First-principles data

Calculations on NaHg<sub>2</sub>TiF<sub>6</sub> (space group P-1, No. 2) (element: Ti) with harmonic phonons (PBEsol, with r²SCAN+U's Born charges) yield a lowest non-acoustic phonon frequency at Γ using the PBEsol functional (negative values denote imaginary modes) of 27 cm-1, a highest zone-centre vibrational frequency in PBEsol neglecting LO–TO splitting of 689 cm-1, a lowest phonon frequency at cell-doubling q-points (PBEsol, negative if imaginary) of 12 cm-1, a GGA-PBEsol frequency of the leading phonon instability (negative, 0 if absent) of 0 cm-1, an upper edge of the PBEsol phonon spectrum of 743 cm-1 and a ⟨ω<sub>ph</sub>⟩ from PBEsol of 228 cm-1. Calculations on Cs<sub>2</sub>AuI<sub>7</sub> (space group I4/mmm, No. 139) (element: Cs) with PBEsol, harmonic yield a lowest non-acoustic phonon frequency at Γ using the PBEsol functional (negative values denote imaginary modes) of 8 cm-1, a highest zone-centre vibrational frequency in PBEsol neglecting LO–TO splitting of 184 cm-1, a lowest phonon frequency at cell-doubling q-points (PBEsol, negative if imaginary) of 6 cm-1, a GGA-PBEsol frequency of the leading phonon instability (negative, 0 if absent) of 0 cm-1, an upper edge of the PBEsol phonon spectrum of 184 cm-1 and a ⟨ω<sub>ph</sub>⟩ from PBEsol of 61 cm-1. Calculations on uranic oxide (space group P-1, No. 2) with PBEsol, harmonic (remark: relaxed again into space group P2/m, with a volume 14% larger than its try's) yield a lowest non-acoustic phonon frequency at Γ using the PBEsol functional (negative values denote imaginary modes) of 59 cm-1, a highest zone-centre vibrational frequency in PBEsol neglecting LO–TO splitting of 695 cm-1, a lowest phonon frequency at cell-doubling q-points (PBEsol, negative if imaginary) of -152 cm-1, a GGA-PBEsol frequency of the leading phonon instability (negative, 0 if absent) of -152 cm-1 and an upper edge of the PBEsol phonon spectrum of 796 cm-1. Calculations on silver bismuth diselenide (space group P-3m1, No. 164) with PBEsol, harmonic yield a lowest non-acoustic phonon frequency at Γ using the PBEsol functional (negative values denote imaginary modes) of 49 cm-1, a highest zone-centre vibrational frequency in PBEsol neglecting LO–TO splitting of 151 cm-1, a lowest phonon frequency at cell-doubling q-points (PBEsol, negative if imaginary) of 21 cm-1, a GGA-PBEsol frequency of the leading phonon instability (negative, 0 if absent) of 0 cm-1, an upper edge of the PBEsol phonon spectrum of 170 cm-1 and a ⟨ω<sub>ph</sub>⟩ from PBEsol of 92 cm-1. With PBEsol, harmonic, we obtain for ScCo<sub>3</sub>B<sub>2</sub> (space group P6/mmm, No. 191) a lowest non-acoustic phonon frequency at Γ using the PBEsol functional (negative values denote imaginary modes) of 163 cm-1, a highest zone-centre vibrational frequency in PBEsol neglecting LO–TO splitting of 688 cm-1, a lowest phonon frequency at cell-doubling q-points (PBEsol, negative if imaginary) of -57 cm-1, a GGA-PBEsol frequency of the leading phonon instability (negative, 0 if absent) of -57 cm-1 and an upper edge of the PBEsol phonon spectrum of 726 cm-1. With PBEsol, harmonic, we obtain for TaPt<sub>2</sub> (space group I4/mmm, No. 139) a lowest non-acoustic phonon frequency at Γ using the PBEsol functional (negative values denote imaginary modes) of 113 cm-1, a highest zone-centre vibrational frequency in PBEsol neglecting LO–TO splitting of 179 cm-1, a lowest phonon frequency at cell-doubling q-points (PBEsol, negative if imaginary) of -43 cm-1, a GGA-PBEsol frequency of the leading phonon instability (negative, 0 if absent) of -43 cm-1 and an upper edge of the PBEsol phonon spectrum of 189 cm-1. With PBEsol, harmonic, we obtain for stannite-type Cu<sub>2</sub>CdSiTe<sub>4</sub> (element: Cu) a lowest non-acoustic phonon frequency at Γ using the PBEsol functional (negative values denote imaginary modes) of 42 cm-1, a highest zone-centre vibrational frequency in PBEsol neglecting LO–TO splitting of 349 cm-1, a lowest phonon frequency at cell-doubling q-points (PBEsol, negative if imaginary) of 35 cm-1, a GGA-PBEsol frequency of the leading phonon instability (negative, 0 if absent) of 0 cm-1, an upper edge of the PBEsol phonon spectrum of 355 cm-1 and a ⟨ω<sub>ph</sub>⟩ from PBEsol of 140 cm-1. With PBEsol, harmonic, we obtain for silver bismuth ditelluride (space group R-3m, No. 166) (element: Ag) a lowest non-acoustic phonon frequency at Γ using the PBEsol functional (negative values denote imaginary modes) of 62 cm-1, a highest zone-centre vibrational frequency in PBEsol neglecting LO–TO splitting of 117 cm-1, a lowest phonon frequency at cell-doubling q-points (PBEsol, negative if imaginary) of -20 cm-1, a GGA-PBEsol frequency of the leading phonon instability (negative, 0 if absent) of -20 cm-1 and an upper edge of the PBEsol phonon spectrum of 132 cm-1. Calculations on RbLi4Br5 (space group P21) with PBEsol, harmonic yield a lowest non-acoustic phonon frequency at Γ using the PBEsol functional (negative values denote imaginary modes) of 21 cm-1, a highest zone-centre vibrational frequency in PBEsol neglecting LO–TO splitting of 355 cm-1, a lowest phonon frequency at cell-doubling q-points (PBEsol, negative if imaginary) of -9 cm-1, a GGA-PBEsol frequency of the leading phonon instability (negative, 0 if absent) of -9 cm-1 and an upper edge of the PBEsol phonon spectrum of 366 cm-1. With PBEsol, harmonic, we obtain for CsFeO<sub>2</sub> (space group I-42d, No. 122) a lowest non-acoustic phonon frequency at Γ using the PBEsol functional (negative values denote imaginary modes) of 47 cm-1, a highest zone-centre vibrational frequency in PBEsol neglecting LO–TO splitting of 710 cm-1, a lowest phonon frequency at cell-doubling q-points (PBEsol, negative if imaginary) of -29 cm-1, a GGA-PBEsol frequency of the leading phonon instability (negative, 0 if absent) of -29 cm-1 and an upper edge of the PBEsol phonon spectrum of 713 cm-1. With PBEsol, harmonic, we obtain for NiRhP (space group P4/nmm) a lowest non-acoustic phonon frequency at Γ using the PBEsol functional (negative values denote imaginary modes) of 105 cm-1, a highest zone-centre vibrational frequency in PBEsol neglecting LO–TO splitting of 479 cm-1, a lowest phonon frequency at cell-doubling q-points (PBEsol, negative if imaginary) of 58 cm-1, a GGA-PBEsol frequency of the leading phonon instability (negative, 0 if absent) of 0 cm-1, an upper edge of the PBEsol phonon spectrum of 484 cm-1 and a ⟨ω<sub>ph</sub>⟩ from PBEsol of 237 cm-1. With PBEsol, harmonic, we obtain for diboron trioxide (space group I2<sub>1</sub>3, No. 199) a lowest non-acoustic phonon frequency at Γ using the PBEsol functional (negative values denote imaginary modes) of 111 cm-1, a highest zone-centre vibrational frequency in PBEsol neglecting LO–TO splitting of 1438 cm-1, a lowest phonon frequency at cell-doubling q-points (PBEsol, negative if imaginary) of 31 cm-1, a GGA-PBEsol frequency of the leading phonon instability (negative, 0 if absent) of 0 cm-1, an upper edge of the PBEsol phonon spectrum of 1496 cm-1 and a ⟨ω<sub>ph</sub>⟩ from PBEsol of 694 cm-1. With PBEsol, harmonic, we obtain for lead monosulfide (space group P2<sub>1</sub>/m, No. 11) a lowest non-acoustic phonon frequency at Γ using the PBEsol functional (negative values denote imaginary modes) of 13 cm-1, a highest zone-centre vibrational frequency in PBEsol neglecting LO–TO splitting of 283 cm-1, a lowest phonon frequency at cell-doubling q-points (PBEsol, negative if imaginary) of 3 cm-1 and an upper edge of the PBEsol phonon spectrum of 285 cm-1. As measured, PbS (Fm-3m) has a highest zone-centre phonon of 65 cm⁻¹ (at 300 K). Calculations on YFe<sub>4</sub>Pt<sub>2</sub> (space group P4<sub>2</sub>/mnm, No. 136) with PBEsol, harmonic yield a lowest non-acoustic phonon frequency at Γ using the PBEsol functional (negative values denote imaginary modes) of 29 cm-1, a highest zone-centre vibrational frequency in PBEsol neglecting LO–TO splitting of 271 cm-1, a lowest phonon frequency at cell-doubling q-points (PBEsol, negative if imaginary) of 34 cm-1, a GGA-PBEsol frequency of the leading phonon instability (negative, 0 if absent) of 0 cm-1, an upper edge of the PBEsol phonon spectrum of 277 cm-1 and a ⟨ω<sub>ph</sub>⟩ from PBEsol of 156 cm-1.